When Pb3Ge7 [R3m] is calculated with PBEsol+SOC, the calculated bandgap is 0.00 eV.

When GaAl3N2P2 [Pm] (+1.5% uniaxial strain along [001]) is calculated with GW (G0W0 from HSE06), the calculated bandgap is 1.96 eV.

In experiments on CdTe (P63mc), the band gap is 1.47 eV (film, UV-Vis absorption). We ran HSEsol on hexagonal CdTe and found that its calculated bandgap is 1.55 eV.

We ran AM05 on Si4CGe3 [Amm2] (under an applied pressure of 6 GPa) and found that its calculated bandgap is 0.00 eV.

Measurements on Sn3PO4F3 (R3) find an optical gap of 4.31 eV (at room temperature, by diffuse reflectance, on a powder). When Sn3PO4F3 [P1] (on the lattice of Ge3PO4F3) is calculated with DSH, the calculated bandgap is 5.61 eV.

When Te2Se [R3m] (biaxially strained by -2% in the (0001) plane) is calculated with HSE06+D3(BJ), the calculated bandgap is 0.80 eV.

When YSbO3 [R3m] (at 1.5 GPa) is calculated with r2SCAN0, the calculated bandgap is 5.68 eV.

As measured, Cu2CdSiS4 (Pmn21) has an optical gap of 2.52 eV (at an unstated temperature, by diffuse reflectance spectroscopy). When Cu2CdSiS4 [I-42m] is calculated with DD-r2SCANH, the calculated bandgap is 2.47 eV.

When Sr2SiO4 [Fddd] is calculated with RS-DDH, the calculated bandgap is 7.18 eV.

Measurements on unstrained MgO (rock-salt, Fm-3m) find a band gap of 7.8 eV (approximate). We ran PBE0 on MgO [Fm-3m] (uniaxially strained by +0.8% along [110]) and found that its calculated bandgap is 7.15 eV.

When ordered YHf0.75Zr0.25Pb [C2/m] is calculated with PBEsol, the calculated bandgap is 0.00 eV.

We ran PBEsol+DMFT on HfNb2WP4 [Pmm2] and found that its calculated bandgap is 0.00 eV.

When Tl3VO4 [Imm2] (+1.5% uniaxial strain along [100], other dimensions held) is calculated with GW (G0W0 from HSE06) (remark: doubtful: the step to a band edge, which was taken from another method's bands, may not hold here), the calculated bandgap is 3.80 eV.

When Sc2ZnSnN4 [Pm] is calculated with HSEsol, the calculated bandgap is 1.94 eV.

We ran PBEsol on ordered ZnGa0.5Al1.5O4 [R-3m] and found that its calculated bandgap is 3.56 eV.

When Ni2Al [P-62m] is calculated with AM05, the calculated bandgap is 0.00 eV.

We ran HSE06 on Mg6Ga3Si2Ge [C2] and found that its calculated bandgap is 0.00 eV.

When HgAl2Se2Te2 [C2] is calculated with DD-r2SCANH, the calculated bandgap is 2.19 eV.

We ran HSE06 on GeSi5 [I-4m2] and found that its calculated bandgap is 1.14 eV.

In the lab, GaS (3-layer polytype, R3m) shows a band gap of 2.53 eV (nanostructure, optical). We ran HSE06+D3(BJ) on GaS [R3m] and found that its calculated bandgap is 2.35 eV.

Experiment gives BaO (Fm-3m) a band gap of 4.2 eV (single crystal). We ran HSE06 on rock-salt BaO [Fm-3m] and found that its calculated bandgap is 3.36 eV.

We ran AM05 on SrCo3Ga2 [P6/mmm] and found that its calculated bandgap is 0.00 eV.

As measured, unstrained Ga2O3 (C2/m) has a band gap of 4.8 eV (approximate). We ran TASK on monoclinic Ga2O3 (biaxially strained by +2% in the (001) plane) and found that its calculated bandgap is 3.83 eV.

When Sc2Pt2Zn [C2/m] is calculated with HSE06, the calculated bandgap is 0.00 eV.

We ran HSE06 on YRhCoP2 [I-4m2] (remark: not the ground state) and found that its calculated bandgap is 0.00 eV.

We ran HSE06 on ordered Hg0.5Zn0.5Se0.875S0.125 [P1] and found that its calculated bandgap is 1.07 eV.

We ran M06-HF on AlGaN2 [R3m] (+1.6% biaxial strain in the (0001) plane, other dimensions held) (remark: doubtful: the k-points may have missed a band edge, or a crossing of bands) and found that its calculated bandgap is 10.15 eV.

We ran HSE06 on AuCuAl2Se4 [I-4] (shear strain of +2.25% between the [100] and [001] directions) and found that its calculated bandgap is 1.76 eV.

We ran r2SCAN on TiPd5Si4 [P4/mmm] (at the lattice parameters of TiRu5Si4) and found that its calculated bandgap is 0.00 eV.

When CaAlAsO [P63mc] is calculated with HSE06, the calculated bandgap is 2.90 eV.

We ran HSE06 on AuCu5 [P-62m] and found that its calculated bandgap is 0.00 eV.

We ran r2SCAN+D3(BJ) on Zn6Se5S [P31m] and found that its calculated bandgap is 2.09 eV.